chromium tantalum carbide (CrTaC2) in R-3m, no. 166, (10-10) facet, 5.3 Å thick film
functional: DFT (PBEsol)
net magnetic moment: 0.06 μB per atom

Ni, (111) facet, 10.0 Å thick film
functional: DFT (PBEsol)
net magnetic moment: 0.63 μB per atom

L10 FeNi in P4/mmm, no. 123
functional: DFT-LDA
net magnetic moment: 1.50 μB per atom
experiment: Fe0.5Ni0.5 (alloy, Fm-3m): saturation moment per atom = 1.65 μB (magnetisation)

CoPtNi, (001) film, about 13 Å thick ({0001} on the underlying hexagonal axes)
functional: DFT (PBEsol)
net magnetic moment: 0.99 μB per atom

manganese ruthenium germanide (Mn2RuGe) in Ama2, no. 40, (100) facet, 6.1 Å thick film
functional: DFT (PBEsol)
net magnetic moment: 1.40 μB per atom

Fe-Pd compound Fe3Pd in Cmmm, no. 65, (010) facet, 8.4 Å thick film
functional: DFT (PBE)
net magnetic moment: 2.13 μB per atom

Fe-Ni compound Fe2Ni, film with its surfaces parallel to the (10-10) planes, thickness ≈ 10 Å, indexed as {211} in the underlying cubic cell, Mn substituted for the outermost Fe
functional: AM05
net magnetic moment: 2.23 μB per atom

titanium chromium chloride (TiCrCl6) in R3, no. 146
functional: rev-vdW-DF2
net magnetic moment: 0.50 μB per atom

Ba2NiWO6 in Fm-3m
functional: DFT (PBE)
net magnetic moment: 0.20 μB per atom

iron boride (Fe2B) in I4/mcm, no. 140
functional: r2SCAN meta-GGA
net magnetic moment: 1.48 μB per atom
experiment: saturation moment per atom = 1.27 μB (extrapolated to 0 K)

cesium iridium chloride (Cs2IrCl6) in Fm-3m, no. 225, (111) facet, 17.5 Å thick film
functional: DFT (PBEsol)
net magnetic moment: 0.11 μB per atom

ordered FeGe0.5Si0.5 in P21, no. 4
functional: DFT-LDA
net magnetic moment: 0.50 μB per atom
experiment: FeGe0.5Si0.5 (alloy, cubic FeSi type, P213): saturation moment per atom = 0.1 μB (polycrystal, 5 K, spontaneous moment, SQUID magnetometry)

rutile CoF2, (001) facet, 8.0 Å thick film
functional: DFT (PBEsol)
net magnetic moment: 1.00 μB per atom

Co-Cu compound Co3Cu in I4/mmm, no. 139, (100) facet, 7.0 Å thick film
functional: revPBE
net magnetic moment: 1.29 μB per atom

Mn-Co-Pd-Ni compound MnCoPdNi in Pmm2, no. 25, (110) facet, 6.3 Å thick film
functional: r2SCAN meta-GGA
net magnetic moment: 1.76 μB per atom

Co-Ni-In compound CoNiIn2 in P4/mmm, no. 123, (110) facet, 6.6 Å thick film
functional: r2SCAN meta-GGA
net magnetic moment: 0.29 μB per atom

Ti-Mn-Ga compound TiMnGa2 in Pmmm, no. 47, (110) facet, 4.4 Å thick film
functional: DFT (PBEsol)
net magnetic moment: 0.74 μB per atom

ordered Cu2MnSi0.5Ge0.5S4 in Pm, no. 6
functional: HSEsol
net magnetic moment: 0.62 μB per atom

Sr2HfRuO6 in P4/mmm
functional: DFT (PBE)
net magnetic moment: 0.20 μB per atom

molybdenum gallium selenide (Mo4GaSe8) in F-43m, no. 216
functional: r2SCAN meta-GGA
net magnetic moment: 0.08 μB per atom

ordered CrI0.5ClBr1.5, 2D sheet
functional: DFT (PBEsol)
net magnetic moment: 0.75 μB per atom

Pd-Ni compound PdNi in P-6m2, no. 187, (11-20) facet, 6.6 Å thick film
functional: DFT (PBEsol)
net magnetic moment: 0.52 μB per atom

bismuth scandium iron oxide (Bi2ScFeO6) in R3, no. 146
functional: SCAN
net magnetic moment: 0.50 μB per atom

Ni-Cu compound NiCu in P4/nmm, no. 129, (001) facet, 21.1 Å thick film
functional: DFT (PBE)
net magnetic moment: 0.21 μB per atom

Ni-Pt compound NiPt, film with its surfaces parallel to the (100) planes, thickness ≈ 9 Å, indexed as {111} in the underlying cubic cell, Cu substituted for the outermost Pt
functional: DFT-LDA
net magnetic moment: 0.35 μB per atom

manganese gallium germanide (MnGaGe) in P4/nmm, no. 129, (100) facet, 7.9 Å thick film
functional: DFT (PBE)
net magnetic moment: 0.87 μB per atom

Ag, film with its surfaces parallel to the (001) planes, ~10 Å thick, outermost Ag replaced by Ni
functional: DFT (PBE)
net magnetic moment: 0.20 μB per atom

bcc Fe in Im-3m, (001) surface, 5.7 Å film
functional: DFT (PBEsol)
net magnetic moment: 2.72 μB per atom

D019 Co3Mo in P63/mmc, no. 194, (0001) facet, 8.2 Å thick film
functional: DFT-LDA
net magnetic moment: 0.34 μB per atom

orthorhombic MnP in Pnma, (001) surface, 11.7 Å film
functional: DFT (PBE)
net magnetic moment: 0.85 μB per atom

Ni2O3 in R-3c, (0001) surface, 4.4 Å film
functional: r2SCAN meta-GGA
net magnetic moment: 0.40 μB per atom

rock-salt CrN in Fm-3m
functional: DFT (PBEsol)
remark: not the ground state
net magnetic moment: 0.93 μB per atom